We ran PBE+D3(BJ) on PVC2 (space group P63mc) and found that its enthalpy of formation is 0.3 eV/atom. We ran CHGNet 0.3.0 (machine-learned potential) on orthorhombic SrCo2O3 (space group Cmmm, No. 65) (remark: doubtful: it relaxed to a cell whose proportions differ from the given one's by over 8%) and found that its bulk elastic modulus is 57 GPa. When trigonal TaGeC2 (space group P3m1, No. 156) (P3m1 order with 38% unlike pairs) is calculated with MACE-MPA-0 (machine-learned potential), the enthalpy of formation is 0.2 eV/atom. We ran DFT (PBEsol) on monoclinic ordered Sc0.875Al0.125N (space group C2/m, No. 12) (+1.5% uniaxial strain along [010]) and found that its volume per atom is 11 Å^3/atom. When Tl (space group P63/mmc) (-0.5% biaxial strain in the (0001) plane) is calculated with r2SCAN meta-GGA (remark: doubtful: the k-mesh, or the interpolation on it, may be too coarse), the lowest optical-branch frequency at the BZ center (negative for an imaginary mode) is 30.41 1/cm. When y-Y2Si2O7 (+2% uniaxial strain along [100]) is calculated with DFT (PBE), the CBM effective mass is 0.49 m0. As measured, unstrained TiO2 (I41/amd) has a volume of 11.35 Å³/atom (298 K, diffraction). When anatase (TiO2) (-3% biaxial strain in the (001) plane) is calculated with CHGNet 0.3.0+D3(BJ) (machine-learned potential), the volume per atom is 11 Å^3/atom. When hexagonal La8Te (space group P-62m, No. 189) (+1.5% biaxial strain in the (11-20) plane) is calculated with DFT (PBEsol), the near-Fermi-level density of states (DOS, window half-width ≈ 0.2 eV) is 1.522 states/eV per atom, the strain energy is 2.310 meV/atom and the mean biaxial stress (tension positive) is 0.722 GPa. We ran DFT (PBE) on cubic VW (space group Pm-3m, No. 221) (remark: doubtful: it includes the strain energy of another functional's geometry) and found that its ΔE vs. Cmmm order is -8.837 meV/atom. We ran DFT-LDA on macedonite (PbTiO3) (+1.6% biaxial strain in the (001) plane) and found that its strain energy is 5.420 meV/atom and its mean biaxial stress (tension positive) is 4.677 GPa. We ran RPBE on alpha-NiS (+2% biaxial strain in the (0001) plane) and found that its near-Fermi-level density of states (DOS, window half-width ≈ 0.2 eV) is 0.755 states/eV per atom, its ⟨v_F⟩ is 3.345 10⁵ m/s, its strain energy is 8.195 meV/atom and its mean biaxial stress (tension positive) is 4.266 GPa. In the lab, CsBiF6 (R-3) shows a volume of 18.78 Å³/atom (diffraction). We ran PBEsol+D3 on rhombohedral CsBiF6 (space group R-3, No. 148) and found that its volume per atom is 18 Å^3/atom. We ran HSE03 on In3GaSbAs3 (space group Pm) (remark: doubtful: the step to a band edge, which was taken from another method's bands, may not hold here) and found that its calculated energy gap is 0.0 eV. When unstrained NaCl (NaCl structure, Fm-3m) is measured, the band gap is 8.6 eV. We ran PBE0 on cubic NaCl (space group Fm-3m, No. 225) (on the lattice of NaBr) and found that its calculated energy gap is 6.6 eV. Measurements on Ag3CuS2 (tetragonal, I41/amd) find a band gap of 1.05 eV (298 K, direct, approximate value). We ran HSE06 hybrid DFT on orthorhombic Ag3CuS2 (space group Ibam, No. 72) and found that its calculated min. direct gap is 2.272 eV. When unstrained SiC (4H, P63mc) is measured, the band gap is 3.23 eV (approximate). We ran GW (G₀W₀@PBEsol) on 4H-SiC (+1.2% biaxial strain in the (0001) plane) and found that its calculated energy gap is 3.0 eV. We ran DFT (PBEsol) on Sn4Ge3C (space group P-43m) (+1.2% uniaxial strain along [111]) (remark: doubtful) and found that its near-Fermi-level density of states (DOS, window half-width ≈ 0.2 eV) is 0.123 states/eV per atom. When trigonal ordered In0.5Ga0.5N (space group P3m1, No. 156) (-1.5% biaxial strain in the (0001) plane) is calculated with PET-OMAD-S (machine-learned potential), the volume per atom is 13 Å^3/atom. When cubic Ba2PrSbO6 (space group Fm-3m, No. 225) (+2.4% biaxial strain in the (110) plane, other dimensions held) is calculated with DFT (PBEsol), the mean NN distance is 2.262 Å, the minimum distance from Sb to its nearest neighbors is 2.035 Å and the maximum first-shell bond length around antimony is 2.052 Å. In the lab, unstrained Cs2O (R-3m) shows a volume of 33.10 Å³/atom (diffraction). We ran MS2 on anti-CdCl2-type Cs2O (-3.6% biaxial strain in the (0001) plane) and found that its volume per atom is 34 Å^3/atom. We ran GFN1-xTB (tight binding) on monoclinic CSi2N4 (space group P21/m, No. 11) (+1% uniaxial strain along [010]) (remark: without LO-TO splitting) and found that its highest Γ-point phonon frequency is 1097 1/cm. When Mn2Fe2Co (space group Cm) (+3.6% biaxial strain in the (001) plane) is calculated with SevenNet-l3i5 (machine-learned potential), the volume per atom is 11 Å^3/atom. When Zn2SnSiO6 (space group R3) (-1.2% biaxial strain in the (0001) plane) is calculated with r2SCAN meta-GGA, the volume per atom is 10 Å^3/atom. We ran DFT (PBE) on cubic KBiTi2O6 (space group Fm-3m, No. 225) (remark: doubtful) and found that its reciprocal of the direction-averaged inverse hole effective mass is 1.525 m0. When monoclinic ordered MoS1.75Se0.25 (space group Cm, No. 8) (+0.8% biaxial strain in the (100) plane) is calculated with DFT-LDA, the calculated energy gap is 0.7 eV. When hexagonal ZrWC2 (space group P-6m2, No. 187) (+1% biaxial strain in the (0001) plane) is calculated with DFT (PBE), the near-Fermi-level density of states (DOS, window half-width ≈ 0.2 eV) is 0.653 states/eV per atom, the ⟨v_F⟩ is 2.960 10⁵ m/s, the strain energy is 4.291 meV/atom and the mean biaxial stress (tension positive) is 5.774 GPa. When tetragonal Sr3Cr2O5Br2 (space group I4/mmm, No. 139) is calculated with MACE-MPA-0 (machine-learned potential), the lowest optical-branch frequency at the BZ center (negative for an imaginary mode) is 31.63 1/cm. When triclinic Ag2H6SeSO10 (space group P1, No. 1) is calculated with DFT (PBEsol) (remark: without LO-TO splitting), the highest Γ-point phonon frequency is 3168 1/cm. When cubic SrPbTa2O6 (space group Fm-3m, No. 225) is calculated with SevenNet-l3i5 (machine-learned potential), the volume per atom is 14 Å^3/atom. When rhombohedral ordered In0.75Al0.25As (space group R3m, No. 160) (-1.5% biaxial strain in the (0001) plane) is calculated with DFT (PBEsol), the strain energy is 4.835 meV/atom and the mean biaxial stress (tension positive) is -1.926 GPa. When ScIn2YN4 (space group P3m1) is calculated with DFT (PBEsol), the reciprocal of the direction-averaged inverse hole effective mass is 1.121 m0, the isotropic shear modulus μ (Hill approximation) is 37.30 GPa, the Young's modulus (Voigt–Reuss–Hill average) is 101.2 GPa, the elastic stiffness coefficient c11 is 206.2 GPa and the elastic stiffness coefficient c12 is 118.0 GPa. We ran DFT (PBE) on trigonal Sr2In2AlPb (space group P3m1, No. 156) (+1.2% uniaxial strain along [1-100]) and found that its near-Fermi-level density of states (DOS, window half-width ≈ 0.2 eV) is 0.539 states/eV per atom, its strain energy is 0.190 meV/atom and its longitudinal stress in uniaxial tension (+) or compression (−) is 0.368 GPa.